First-principles data

At the DFT (PBE) level, Hf2ZrTiO8 [P-42m] (-1.5% biaxial strain in the (001) plane) shows a cell volume per atom of 10.8 Å^3/atom.
At the DFT (PBE) level, LiBe2SiGe [P4/nmm] (-0.5% biaxial strain in the (001) plane) shows a length of lattice vector a of 3.736 Å, a length of lattice vector c of 10.15 Å, a D_calc of 2.948 g cm⁻³, a mean nearest-neighbor separation of 2.377 Å, a minimum first-shell distance around Be of 2.196 Å and a longest Be bond length in the first coordination shell of 2.392 Å.
According to PET-OMAD-S (machine-learned potential), Ag4AsI [I4/mmm] has a C44 of 14.92 GPa.
At the PBE+D3 level, Li4SrSe2I2 [P4/mmm] (remark: without LO-TO splitting) shows a highest optical phonon frequency at Γ of 420 cm⁻¹.
At the SevenNet-l3i5+D3(BJ) (machine-learned potential) level, KLiTa2O6 [R3] (at 6 GPa) shows a cell volume per atom of 11.7 Å^3/atom.
According to DFT-LDA, In4Ga4SSe7 [P3m1] (at 4 GPa) (remark: doubtful) has an electron effective mass m* of 0.08 mₑ.
According to PBE+D3(BJ), SnSSe [P2/m] (+3% uniaxial strain along [001]) has a cell volume per atom of 24.3 Å^3/atom.
At the SCAN level, wurtzite zinc sulfide [P63mc] (+1.5% biaxial strain in the (10-10) plane) shows a directionally averaged hole effective mass (harmonic mean) of 0.495 mₑ, a strain energy per atom of 3.596 meV atom⁻¹ and an average of the two in-plane principal stresses (tension taken as positive) of 2.222 GPa. Experimentally, unstrained ZnS (P63mc) has a hole mass of 1.4 m_e (along c, top).
At the PET-OMAD-S (machine-learned potential) level, HfVB2 [Pmn21] shows a lowest zone-center optical phonon frequency (negative if imaginary) of 149.3 cm⁻¹.
According to GW (G₀W₀@PBE), rhombohedral barium titanate (-0.5% uniaxial strain along [0001]) has a calculated E_gap of 4.24 eV. In the lab, unstrained BaTiO3 (tetragonal, P4mm) shows a band gap of 3.3 eV.
According to GFN1-xTB (tight binding), GeSi9 [R3m] (-0.75% biaxial strain in the (0001) plane) has a calculated smallest direct gap of 1.094 eV.
At the HSE06@PBE level, a freestanding sheet of PtSSe shows a calculated E_gap of 2.26 eV.
According to PBE+D3, In2TeSe [R3m] has a G_H of 12.82 GPa, an isotropic Young's modulus in the Voigt–Reuss–Hill (VRH) scheme of 32.55 GPa, a C11 of 55.61 GPa, a C12 of 17.34 GPa, a C13 of 12.35 GPa and a C33 of 28.71 GPa.
At the DFT (PBEsol) level, AuBeSb [P63mc] shows a formation energy from the elements of 0.04 eV/atom.
At the PET-MAD-S 1.6+D3(BJ) (machine-learned potential) level, Ba3Cd2As4 [C2/m] (-3.6% uniaxial strain along [010]) shows a cell volume per atom of 28.9 Å^3/atom. Measurements on unstrained Ba3Cd2As4 (C2/m) find a volume of 29.56 Å³/atom (296 K, diffraction).
At the DFT (PBE) level, CrNi3Tl2Se4 [P-4m2] (+0.5% uniaxial strain along [001]) shows a magnetic moment per atom of 0.22 μ_B/atom.